Simulation summary

Task: estimate the DFT-PBEsol result for NiFe2 (Fm-3m).
Answer: atomic volume 13.1 Å^3/atom

Task: estimate the Stillinger-Weber (force field) result for ZnCdSeTe (Pmm2) (+2% uniaxial strain along [010]).
Answer: atomic volume 28.2 Å^3/atom

Q: What does DFT-PBEsol give for SnHf2Pb3O9 (P4mm)?
A: The atomic volume is 14.0 Å^3/atom.

Task: estimate the DFT-PBE result for BiHgO2 (P4mm).
Answer: atomic volume 19.8 Å^3/atom

Task: estimate the EAM (force field) result for NiPtCo2Fe4 (C2/m) (biaxially strained by -1% in the (001) plane).
Answer: atomic volume 11.4 Å^3/atom

Task: estimate the MACE-MPA-0+D3(BJ) (machine-learned potential) result for GaScYN3 (Imm2) (biaxially strained by -1.5% in the (001) plane).
Answer: atomic volume 11.5 Å^3/atom

Q: What does DFT-PBEsol give for W4Re (R-3m)?
A: The atomic volume is 15.5 Å^3/atom.

Q: What does DFT-PBE give for ordered Ta0.25Nb0.75Co2 (R3m) ([0001] axis strained uniaxially by +1.6%)?
A: The atomic volume is 12.7 Å^3/atom.

Task: estimate the DFT-r2SCAN result for Mo4WZrN6 (P3m1) ([1-100] axis strained uniaxially by -3%).
Answer: atomic volume 10.2 Å^3/atom

Task: estimate the DFT-PBEsol result for ordered CdSe0.5S0.5 (P-4m2).
Answer: atomic volume 26.5 Å^3/atom

Q: What does rev-vdW-DF2 give for ordered TlCl0.5I0.5 (Amm2)?
A: The atomic volume is 35.5 Å^3/atom.

Q: What does DFT-PBEsol give for PbH2GeO4 (I-42d) (at 6 GPa)?
A: The atomic volume is 10.9 Å^3/atom.

Task: estimate the DFT-PBE result for TaTi2HfN4 (P2/m).
Answer: atomic volume 10.5 Å^3/atom

Q: What does PET-OMAD-S (machine-learned potential) give for VTi3Si2Ge2 (Pmmm) (at 4 GPa)?
A: The atomic volume is 14.1 Å^3/atom.

Task: estimate the SevenNet-l3i5 (machine-learned potential) result for ZnCuAs (F-43m).
Answer: atomic volume 17.2 Å^3/atom

Task: estimate the DFT-PBE result for Mo3Nb (R-3m).
Answer: atomic volume 16.3 Å^3/atom

Task: estimate the DFT-PBEsol result for SnGeSi2O8 (Pmmm).
Answer: atomic volume 9.4 Å^3/atom

Task: estimate the PBE+D3(BJ) result for tin(IV) sulfide (SnS2) (Fd-3m).
Answer: atomic volume 23.1 Å^3/atom

Q: What does DFT-PBE give for PbCdSSe (R3m) (biaxially strained by +0.8% in the (0001) plane)?
A: The atomic volume is 25.3 Å^3/atom.

Q: What does Stillinger-Weber (force field) give for hexagonal zinc sulphide (biaxially strained by -1% in the (0001) plane)?
A: The atomic volume is 19.6 Å^3/atom.
When unstrained ZnS (P63mc) is measured, the volume is 19.81 Å³/atom (diffraction).

Q: What does rev-vdW-DF2 give for MoNbS4 (P-6m2)?
A: The atomic volume is 18.5 Å^3/atom.

Q: What does DFT-r2SCAN give for AgInRbKCl6 (F-43m)?
A: The atomic volume is 28.0 Å^3/atom.

Q: What does DFT-PBEsol give for OsPbAs2 (R3m) (at 4 GPa)?
A: The atomic volume is 24.1 Å^3/atom.

Task: estimate the DFT (LDA) result for lithium niobite (LiNbO2) (P63/mmc) (biaxially strained by +3% in the (0001) plane).
Answer: atomic volume 9.7 Å^3/atom
Measurements on unstrained LiNbO2 (P63/mmc) find a volume of 9.66 Å³/atom (diffraction).

Q: What does DFT-PBE give for NbCu2KSe4 (Ama2) (at 4 GPa)?
A: The atomic volume is 23.4 Å^3/atom.
Measurements on NbCu2KSe4 (Ama2) at ambient pressure find a volume of 25.42 Å³/atom (diffraction).

Task: estimate the PET-MAD-S 1.6 (machine-learned potential) result for defect chalcopyrite CdGa2Te4 (I-4).
Answer: atomic volume 32.7 Å^3/atom
In experiments on it, the volume is 31.32 Å³/atom (diffraction).

Task: estimate the vdW-DF-cx result for PdK2C2 (P-3m1) ([0001] axis strained uniaxially by +1.2%).
Answer: atomic volume 24.1 Å^3/atom

Q: What does DFT-r2SCAN give for B2NP (R3m)?
A: The atomic volume is 8.8 Å^3/atom.

Task: estimate the PET-OMAD-S (machine-learned potential) result for Hf5SiN8 (R-3m).
Answer: atomic volume 12.2 Å^3/atom

Q: What does MACE-MPA-0 (machine-learned potential) give for Ni3CoSi4 (Pm)?
A: The atomic volume is 11.9 Å^3/atom.

Task: estimate the MACE-MPA-0 (machine-learned potential) result for tungsten(VI) oxide (WO3) (Cmcm).
Answer: atomic volume 14.5 Å^3/atom
When WO3 (P21/c) is measured, the volume is 13.22 Å³/atom (diffraction).

Task: estimate the DFT-PBE result for FeB-type YNi (Pnma).
Answer: atomic volume 20.3 Å^3/atom
As measured, it has a volume of 20.34 Å³/atom (diffraction).